Computed values

CaSe$_3$Sn$_2$ (Immm, no. 71) / DFT-HSE06 / computed band gap: 0.81 eV
Ge$_2$InO$_7$Y (C2, no. 5), -1% biaxial strain in the (001) plane / DFT-r2SCAN / computed band gap: 3.72 eV
cubic perovskite CsCaBr3 (Pm-3m) / PBE0 / computed band gap: 6.40 eV
cubic O$_2$Sn (Pa-3, no. 205) / revM11 / computed band gap: 8.22 eV [measured: O2Sn (phase not stated): band gap 3.5 eV (before swift heavy ion irradiation)]
C$_2$InKO$_6$ (R-3, no. 148), -0.8% biaxial strain in the (0001) plane / DFT-HSE06 / computed band gap: 5.38 eV
ordered Sc$_{0.25}$Ga$_{0.5}$Al$_{0.25}$N (I-4, no. 82), on the lattice of ScIn2AlN4 / M06-HF / computed band gap: 9.26 eV
Ga$_2$InN$_3$ (Imm2, no. 44), at 2.5 GPa / SCAN0 / computed band gap: 2.83 eV
ordered In$_{0.5}$Ga$_{0.5}$As$_{0.25}$Sb$_{0.75}$ (Pmm2, no. 25) / N12 / computed band gap: 0.00 eV
NiSe$_2$ (P-3m1, no. 164), -2.4% biaxial strain in the (0001) plane / HISS+SOC / computed band gap: 0.00 eV
ordered SrGe$_2$Sb$_{1.5}$As$_{0.5}$ (Cm, no. 8) / DFT-HSE06 / computed band gap: 0.33 eV
MnMo$_3$ (Cmmm, no. 65) / DFT-HSE06 / computed band gap: 0.00 eV
fluorite-type Cl$_2$Sr (Fm-3m, no. 225), -3% biaxial strain in the (001) plane / HSE06@PBE / computed band gap: 6.61 eV [measured: unstrained Cl2Sr (Fm-3m): band gap 7.5 eV (Cl K and L2)]
Fe$_2$NiW (P4/mmm, no. 123), at 7.5 GPa / TASK / computed band gap: 0.00 eV
Hg$_2$Mg$_4$STe$_5$ (P1, no. 1) / DD-RSH-CAM / computed band gap: 2.08 eV
GeHfO$_6$Sn (P312, no. 149) / GW (G0W0 from PBEsol) / computed band gap: 3.50 eV
Mg2HgP2 (P3m1) / MN15 / computed band gap: 2.39 eV
H$_4$PtSr$_2$ (I4/mmm, no. 139) / B3PW91 / computed band gap: 1.92 eV
La$_2$O$_6$SrZr (R-3, no. 148) / PBEsol0 / computed band gap: 6.10 eV
LaLiTe$_2$ (R-3m, no. 166) / r²SCAN-L / computed band gap: 1.41 eV
wurtzite BeSe, +3% biaxial strain in the (11-20) plane / DFT-HSE06 / computed band gap: 3.96 eV [measured: unstrained BeSe (F-43m): band gap 4.0 eV]
Al$_3$Fe$_4$ (I4/mmm, no. 139), +3% uniaxial strain along [001] / DFT (LDA) / computed band gap: 0.00 eV
AuLaPdTi$_2$ (I4mm, no. 107) / DFT-HSE06 / computed band gap: 0.00 eV
Ba$_2$H$_2$Se (P-3m1, no. 164) / DFT (LDA) / computed band gap: 1.70 eV
CdCu$_2$SSe$_3$Sn (Cm, no. 8) / PBE0+SOC / computed band gap: 1.42 eV
Ca4TeSF4 (C2/m), on the lattice of Ca4SeSF4 / HISS / computed band gap: 3.52 eV
Al$_2$BN$_2$P (Imm2, no. 44) / DFT-HSE06 / computed band gap: 1.77 eV
AgCuGeS$_4$Zn (I-4, no. 82) / r²SCAN+D3(BJ) / computed band gap: 0.79 eV
ordered Mg$_{0.75}$Cd$_{0.25}$S$_{0.25}$Se$_{0.25}$Te$_{0.5}$ (Cm, no. 8), at 2 GPa / DFT-r2SCAN / computed band gap: 2.13 eV
ordered In$_{0.25}$Al$_{0.75}$As$_{0.25}$Sb$_{0.75}$ (Cm, no. 8), +3% biaxial strain in the (001) plane, other dimensions held / DFT-HSE06 / computed band gap: 0.74 eV
ordered Rb$_{0.5}$K$_{1.5}$NaP (P3m1, no. 156), on the lattice of RbK3Na2As2 / LC-ωPBE / computed band gap: 5.02 eV
FeKO$_6$Sc$_2$ (R-3, no. 148) / TPSSh / computed band gap: 1.70 eV
FPrTe (P4/nmm, no. 129) / DFT-HSE06 / computed band gap: 0.98 eV